Calculated properties

Task: estimate the HSE06 hybrid DFT result for Au2 Mg1 Rb2 Te4 Zn1 (C222).
Answer: calculated VBM–CBM gap 2.57 eV

Task: estimate the HSE06 hybrid DFT result for CuAg3Cd2Sn2Se8 (C2).
Answer: calculated VBM–CBM gap 0.63 eV

Task: estimate the DFT (PBEsol) result for the (110) surface of Ag1 Al5 Ti4 (P4/mmm) (4.0 Å thin film).
Answer: calculated VBM–CBM gap 0.00 eV

Task: estimate the DFT-LDA result for the (112̄0) surface of Bi1 Ge1 Li1 Te3 (P3m1) (6.4 Å thin film).
Answer: calculated VBM–CBM gap 0.64 eV

Q: What does HISS give for the (112̄0) surface of Ba1 F6 V2 (P3̄1m) (11.0 Å thin film) (remark: not the ground state)?
A: The calculated VBM–CBM gap is 3.74 eV.

Task: estimate the HISS result for the (110) surface of Cu3 Ni1 (P4/mmm) (3.5 Å thin film).
Answer: calculated VBM–CBM gap 0.00 eV
Measurements on bulk Cu0.75Ni0.25 (alloy, Fm-3m) find a band gap of 0 eV (metallic, no gap).

Task: estimate the PBE0-1/3 result for Ba3 P2 S8 (P3̄m1).
Answer: calculated VBM–CBM gap 4.43 eV

Q: What does HSE12s give for As4 S1 Sc6 Te1 (C2/m)?
A: The calculated VBM–CBM gap is 0.00 eV.

Task: estimate the DFT (PBEsol) result for a (100) surface slab of Ni7 Pd5 (approximately 12 Å in thickness, {10-12}-oriented with respect to the parent hexagonal axes).
Answer: calculated VBM–CBM gap 0.00 eV

Q: What does B3PW91 give for Br2 Cl6 Mo1 W1 (Imm2)?
A: The calculated VBM–CBM gap is 1.41 eV.

Task: estimate the r2SCAN meta-GGA result for the (112̄0) surface of Ir1 Sr1 Zn2 (R3̄m) (10.7 Å thin film).
Answer: calculated VBM–CBM gap 0.00 eV

Task: estimate the DFT (PBEsol) result for the (010) surface of Be2 Te3 Zn1 (Cc) (6.1 Å thin film).
Answer: calculated VBM–CBM gap 1.26 eV

Task: estimate the r2SCAN meta-GGA result for Ga1 Nb1 Zn1 (P4/nmm).
Answer: calculated VBM–CBM gap 0.00 eV

Q: What does TPSS give for Al1 As5 Ga4 In1 P1 (Cm)?
A: The calculated VBM–CBM gap is 0.70 eV.

Task: estimate the HSE06 hybrid DFT result for the (110) surface of SrYO (C2/m) (7.8 Å film).
Answer: calculated VBM–CBM gap 0.00 eV

Task: estimate the N12 result for a freestanding sheet of ordered W₀.₄Mo₀.₆S₂ (Cm) (1 layer thick).
Answer: calculated VBM–CBM gap 1.64 eV
Experimentally, W0.4Mo0.6S2 (alloy, P63/mmc) has an optical gap of 1.83 eV (film, 5.2 nm, A exciton peak in optical transmission).